DFT results

When a (0 1 0)-oriented KAuSe surface [#63] (film 8.1 angstroms in thickness) is calculated with WC, the ionization energy is 4.55 eV. When the (010) surface of Cs2BaCd2Se4 [C2/m] (8.9 Å film) is calculated with r²SCAN+SOC (remark: doubtful: it includes the strain energy of another functional's geometry), the surface energy is 0.45 J/m2. We ran PBEsol on Zr8N2O3 [#12] and found that its elastic Debye temperature is 516.2 K. When a neutral F interstitial in Cs2Cu3HfF12 [R-3m] (36-atom cell) is calculated with HSE12s (remark: not the ground state), the theoretical gap between filled and empty levels is 0.054 eV, the net spin moment of the cell is 7 μB and the largest spin moment on one atom is 1.238 μB. When In3AlGaPAs4 [C2] is calculated with PBEsol (remark: doubtful: the gap is so narrow that the bands may be inverted), the mean electron effective mass is 0.03 m_e. We ran r²SCAN on a (1 1 0)-oriented Hf5Fe4Cu surface [#123] (film 8.7 angstroms in thickness) and found that its density of states within about 0.2 eV of the Fermi level is 0.724 states/eV per atom and its largest spin moment on one atom is 2.316 μB. When ZrSiGe [#6] is calculated with HISS, the density of states within about 0.4 eV of the Fermi level is 0.237 states/eV per atom and the energy of mixing from ZrSi2 and ZrGe2 in the Cmcm structure is 14.91 meV/atom. We ran PBEsol on a neutral Te-on-P antisite in La2PTe [R3m] (28-atom cell, from the pure elements) and found that its formation energy is 0.24 eV. We ran r²SCAN on a neutral H interstitial in ZrV4Ru5 [P4/mmm] (40-atom cell) and found that its largest shift of a host atom is 0.038 Å. When a neutral interstitial boron atom (B_i) in USiSe [#139] (pure-element reservoirs, 30-atom supercell) is calculated with GAM (remark: doubtful: it includes the strain energy of another functional's geometry), the formation energy is -0.61 eV. We ran PBEsol on A15 V3As [Pm-3n] and found that its density of states within about 0.4 eV of the Fermi level is 0.801 states/eV per atom. When Ta2Mo2S7Te [#156] is calculated with HSE12s, the density of states within about 0.4 eV of the Fermi level is 0.324 states/eV per atom. We ran HISS on a (10-10)-oriented Hf6GaP2 surface [#189] (film 18.5 angstroms in thickness) and found that its theoretical band gap is 0.00 eV. When Sr2CaPbSe4 [P2/m] is calculated with PBEsol, the formation energy is -1.66 eV/atom. When a (0 0 1)-oriented indium(III) phosphide surface [#136] (film 14.6 angstroms in thickness) is calculated with vdW-DF3-opt2, the electron affinity is 4.71 eV. As measured, InP (cubic, F-43m) has an electron affinity of 4.4 eV. We ran vdW-DF on Fe5Pt4Pd [#10] and found that its density of states within about 0.2 eV of the Fermi level is 0.614 states/eV per atom, its spin polarisation near the Fermi level is -43.07 % and its largest spin moment on one atom is 2.867 μB. When phosphorus at the carbon position (PC) (site 1 of 4) in ordered Hf0.875Ti0.125C [#123] (1 out of 16) is calculated with r²SCAN+SOC (remark: doubtful: it includes the strain energy of another functional's geometry), the substitution energy is 0.79 eV. We ran LDA on ordered K0.25Na0.75H [#221] and found that its bulk modulus is 24 GPa. When Re substituting for Mn in B2 MnPd [Pm-3m] (1 in 16) is calculated with PBEsol, the density of states within about 0.4 eV of the Fermi level is 0.686 states/eV per atom, the spin polarisation near the Fermi level is 0.23 % and the largest spin moment on one atom is 3.902 μB. When a (0 0 1)-oriented Ag8Cu surface [#2] (film 6.1 angstroms in thickness) is calculated with HSE06, the theoretical band gap is 0.00 eV. When PdRhRu12 [P2/m] is calculated with WC (remark: doubtful: it includes the strain energy of another functional's geometry), the formation energy is 0.11 eV/atom. When a neutral titanium antisite on the platinum site (TiPt) in TiPt2S2Se4 [#164] (supercell size: 36 atoms) is calculated with r²SCAN+D3(BJ) (remark: doubtful: the average over energy may be far from the value at the Fermi level itself, and can even change the other way), the density of states within about 0.4 eV of the Fermi level is 0.332 states/eV per atom. When a (11-20)-oriented germanium monosulfide surface [#160] (film 9.4 angstroms in thickness) is calculated with PET-OMAD-S (machine-learned potential), the surface energy is 0.45 J/m2. When a (11-20)-oriented PtNi3 surface [#166] (film 5.2 angstroms in thickness) is calculated with HSE06, the net magnetic moment is 0.79 μB/atom. When Pt substituting for Au (5-fold site) in LaAu3In4 [P4/mmm] (1 in 12) is calculated with HSEsol, the density of states within about 0.4 eV of the Fermi level is 0.356 states/eV per atom. We ran r²SCAN on a neutral interstitial oxygen atom (O_i) in Pd3In2S2 [#166] (pure-element reservoirs, 28-atom supercell) and found that its formation energy is -0.22 eV. When a neutral interstitial hydrogen atom (H_i) in NiMoF6 [#148] (supercell size: 32 atoms) is calculated with r²SCANh, the theoretical widest gap near the Fermi level is 0.928 eV, the theoretical gap between filled and empty levels is 0.000 eV, the net spin moment of the cell is 1 μB and the largest spin moment on one atom is 2.147 μB. We ran HSE06 on a (0 0 1)-oriented ScCo4Sn2Ge4 surface [#121] (film 12.4 angstroms in thickness) and found that its density of states within about 0.2 eV of the Fermi level is 0.341 states/eV per atom. When aluminium vanadate [#63] is calculated with r²SCAN, the hole mass (harmonic mean over directions) is 1.935 m_e. We ran r²SCAN+SOC on ErIr2Si2 [#139] and found that its density of states within about 0.4 eV of the Fermi level is 0.660 states/eV per atom, its largest spin moment on one atom is 2.692 μB and its largest orbital moment on one atom, in size is 1.020 μB. In experiments on it, the ordered moment is 8.76 μB (for Er, neutron diffraction and Mössbauer study). When CsAu2As [Cmcm] is calculated with N12, the highest zone-centre vibration of the computed cell is 259.0 cm⁻¹. We ran r²SCAN on a (10-10)-oriented Co3Zn surface [#166] (film 6.5 angstroms in thickness) and found that its work function is 4.53 eV.